| compound | space group | system | functional | remark | result | measured |
|---|---|---|---|---|---|---|
| Hf1 N4 Y2 Zr1 | P2/m | - | r2SCAN+SOC | doubtful | density of states within about 0.4 eV of the Fermi level 0.263 states/eV per atom | - |
| Al1 In2 La6(101̄0) surface | P6̄2m | thickness t = 7.3 Å | LDA | - | work function 3.22 eV | - |
| Ba3Al2GeSi | C2/c | - | PBEsol | - | density of states within about 0.4 eV of the Fermi level 0.526 states/eV per atom | - |
| B1 Cr1 Zr1(001) surface | P4/nmm | thickness t = 13.4 Å | rev-vdW-DF2 | - | work function 3.84 eV | - |
| orthorhombic AGS(010) surface | - | thickness t = 4.0 Å | LDA | - | calculated smallest direct gap 2.355 eV | AgGaS2 (Pna21): band gap = 2.7 eV (nanostructure, 295 K, optical absorption) |
| Ag6 Ca5 Sr1 | P2/m | Sr(Ca)[0] defect (site 2 of 3), simulation box of 24 atoms | r2SCAN+rVV10+SOC | - | density of states within about 0.4 eV of the Fermi level 0.657 states/eV per atom | - |
| Cd4 Hg3 Mg1 S8 | P3m1 | - | r2SCAN | - | lattice constant a 4.159 Å; lattice constant c 27.03 Å | - |
| V3AlC2 | P63/mmc | neutral V-on-Al antisite, 48-atom cell, from the pure elements | MACE-MPA-0 (machine-learned potential) | - | formation energy 1.12 eV | - |
| Ba1 F5 La1 | C2/c | - | B1WC | - | calculated widest gap near the Fermi level 8.960 eV; calculated gap between filled and empty levels 8.960 eV | - |
| Al4 Au1 Fe2 Rh5 | I4/mmm | - | PBEsol | - | net magnetic moment 0.61 μB per atom | - |
| Sc4CSb2 | I4/mmm | Sn substituting for Sb, 1 in 10 | HSE06 | - | substitution energy 0.33 eV | - |
| Ga2 Nb1 V2 | P4/mbm | - | PBEsol | - | volume 14.6 Å³ per atom | - |
| Ge5 O28 Si3 Y8 | P1 | - | SevenNet-0+D3(BJ) (machine-learned potential) | - | shear modulus (Hill average) 55.27 GPa; Young's modulus (Hill average) 146.5 GPa; highest zone-centre vibration of the computed cell 945.7 cm⁻¹; energy of mixing from Y2Ge2O7 and Y2Si2O7 in the P43212 structure 2.429 meV/atom; Poisson's ratio (Hill average) 0.325; longitudinal speed of sound in a polycrystal 6.737 km/s | - |
| HfTaS2Te2 | P3m1 | - | r2SCAN+D3(BJ)-ATM | - | density of states within about 0.4 eV of the Fermi level 0.429 states/eV per atom | - |
| Mo2S3Te | C2/m | sheet, 1 layer | HSE12s | doubtful | electron affinity 3.47 eV | - |
| CoMoAs2 | P63/mmc | (10-10) surface, 14.8 Å film | PBEsol | - | surface energy 1.80 J/m² | - |
| Ag1 Al3 Ni2(110) surface | P4/mmm | thickness t = 6.1 Å | r2SCAN | - | density of states within about 0.2 eV of the Fermi level 0.344 states/eV per atom | - |
| Ga2 In1 Se2 Te1 | Cm | - | HSE06+D3(BJ) | - | calculated smallest direct gap 1.257 eV; hole mass (harmonic mean over directions) 0.281 m_e | - |
| Hf5Rh4Cu | P4/mmm | - | HISS | - | calculated band gap 0.00 eV | - |
| Mo4 Nb1 W1(100) surface | Cmm2 | thickness t = 4.7 Å | HISS | - | calculated band gap 0.00 eV | - |
| F3 In3 O3 W1 | R3 | - | PET-OMat-S (machine-learned potential) | - | highest zone-centre vibration of the computed cell 815.6 cm⁻¹ | - |
| Br4 Cl4 Mg1 Na4 Zn1 | Immm | - | HSE06 | - | energy of mixing from Na2MgCl2Br2 and Na2ZnCl2Br2 in the Cmmm structure 0.378 meV/atom | - |
| rhombohedral lanthanum aluminum oxide | R3̄c | Pb(Al) defect, x_Pb = 7.14% | r2SCAN | - | lattice constant a 5.446 Å; lattice constant c 13.22 Å; mean distance from the doped site to its 6 nearest neighbours 2.186 Å; change in volume per atom 3.787 % | - |
| Sc3GaO6 | Cmc21 | - | DD-RSH-CAM | - | calculated widest gap near the Fermi level 7.077 eV; calculated gap between filled and empty levels 7.077 eV | - |